Simulation summary

Within PET-MAD-S 1.6 (machine-learned potential), B2 PdAl (under biaxial strain of -1.2% in the (001) plane) is found to have an average volume per atom of 14.1 Å3/atom.
Sc2Co2Al in #71 was studied in MACE-MPA-0 (machine-learned potential), where its average volume per atom equals 15.9 Å3/atom.
Within GGA-PBEsol, LuScIn2N4 in #10 is found to have an average volume per atom of 12.4 Å3/atom.
CdY2Ag in P4/mmm (+2.4% biaxial strain in the (001) plane) was studied in r²SCAN, where its average volume per atom equals 25.5 Å3/atom.
CaPt2BP in #107 was studied in GGA-PBEsol, where its average volume per atom equals 14.5 Å3/atom.
Within SCAN, NaCaSb in #216 is found to have an average volume per atom of 33.0 Å3/atom.
La3AuGa2 in #123 (under biaxial strain of -2.25% in the (001) plane) was studied in r²SCAN, where its average volume per atom equals 26.4 Å3/atom.
LaCuPdIn in #160 was studied in GGA-PBEsol, where its average volume per atom equals 21.0 Å3/atom.
ScAuTe2 in #166 was studied in OFR2, where its average volume per atom equals 31.7 Å3/atom.
Within SG4, beta-Si3N4 in P63/m (+1% uniaxial strain along [0001]) is found to have an average volume per atom of 10.5 Å3/atom. Experiment gives unstrained Si3N4 (P63/m) a volume of 10.39 Å³/atom (150 K, diffraction).
Within PET-OMat-S (machine-learned potential), MgCu4Tl in #216 is found to have an average volume per atom of 15.1 Å3/atom.
Within BEEF-vdW, Zn5SSe4 in #139 is found to have an average volume per atom of 19.5 Å3/atom.
MoPt2Cu in #47 was studied in EAM (force field), where its average volume per atom equals 14.3 Å3/atom.
Si2GeSn in #8 (uniaxially strained by -1% along [010]) was studied in GGA-PBEsol, where its average volume per atom equals 24.7 Å3/atom.
zinc-blende beryllium sulfide in #216 (under biaxial strain of -1.5% in the (110) plane) was studied in SevenNet-0+D3(BJ) (machine-learned potential), where its average volume per atom equals 13.8 Å3/atom.
Sc3CuIn2Al3 in #189 was studied in GGA-PBEsol, where its average volume per atom equals 18.8 Å3/atom.
Within r²SCAN, calcium orthostannate (Ca2SnO4) in #62 is found to have an average volume per atom of 15.5 Å3/atom. As measured, Ca2SnO4 (Pbam) has a volume of 13.02 Å³/atom (diffraction).
Within GGA-PBEsol, MoPt2 in #71 (uniaxially strained by -1% along [100]) is found to have an average volume per atom of 14.8 Å3/atom. In the lab, unstrained MoPt2 (Immm) shows a volume of 15.06 Å³/atom (diffraction).
Within GGA-PBEsol, antiperovskite Mg3NAs in Pm-3m (at 2.5 GPa) is found to have an average volume per atom of 14.5 Å3/atom.
Within r²SCAN, Cu2Ge4Sb5As in #8 is found to have an average volume per atom of 26.7 Å3/atom.
molybdenum monocarbide (MoC) in #63 (at 8 GPa) was studied in HSE12, where its average volume per atom equals 10.4 Å3/atom.
Within rigid-ion Morse (force field), zinc metastannate (ZnSnO3) in #38 is found to have an average volume per atom of 16.6 Å3/atom.
Within r2SCAN+D3(BJ), N2H8AtCl in #216 is found to have an average volume per atom of 11.9 Å3/atom.
Within HSE, Ca2Ti2SnSiO10 in C2 is found to have an average volume per atom of 12.4 Å3/atom.
Y6BiO12 in R-3 was studied in r²SCAN, where its average volume per atom equals 13.9 Å3/atom.
YHfNbO6 in #163 was studied in SevenNet-0 (machine-learned potential), where its average volume per atom equals 13.5 Å3/atom.
Hf2SnS6 in P-3m1 (at 1 GPa) was studied in HSE06+D3, where its average volume per atom equals 22.0 Å3/atom.
Within PET-OMat-S (machine-learned potential), Ti4NbVSi4 in #83 is found to have an average volume per atom of 15.1 Å3/atom.
Ag2CdGeCl6 in #146 was studied in r²SCAN, where its average volume per atom equals 24.3 Å3/atom.
Within r²SCAN, BaZnO2 in P3121 is found to have an average volume per atom of 16.8 Å3/atom. In the lab, it shows a volume of 17.00 Å³/atom (diffraction).
Cs2SnCl3I in I4mm was studied in r²SCAN, where its average volume per atom equals 41.4 Å3/atom.
Within r2SCAN+rVV10, Mg2AsPSe6 in R3 is found to have an average volume per atom of 24.3 Å3/atom.